DFT results

hexagonal BaGa(BO3)F2 [P6_3/m] by r2SCAN+rVV10 -> cell volume per atom 12.2 Å3/atom [experimental value: volume = 12.54 Å³/atom (diffraction)]
rhombohedral YAgMgTe3 [R3m] by r2SCANh -> cell volume per atom 32.5 Å3/atom
K2SiS4 [C2/c] by r2SCAN -> cell volume per atom 27.8 Å3/atom
orthorhombic TaO(AsO4) [Pnma] by HSE06 -> cell volume per atom 15.8 Å3/atom
TiV4WSi2 [Pm] by r2SCAN -> cell volume per atom 13.5 Å3/atom
TaNiB2 [Pnma] by PBEsol -> cell volume per atom 9.4 Å3/atom [experimental value: volume = 9.58 Å³/atom (diffraction)]
trigonal ScHfTiN3 [P3m1] by r2SCAN -> cell volume per atom 10.8 Å3/atom
CsTlCdTe2Se [Cc] by r2SCAN+rVV10 -> cell volume per atom 38.2 Å3/atom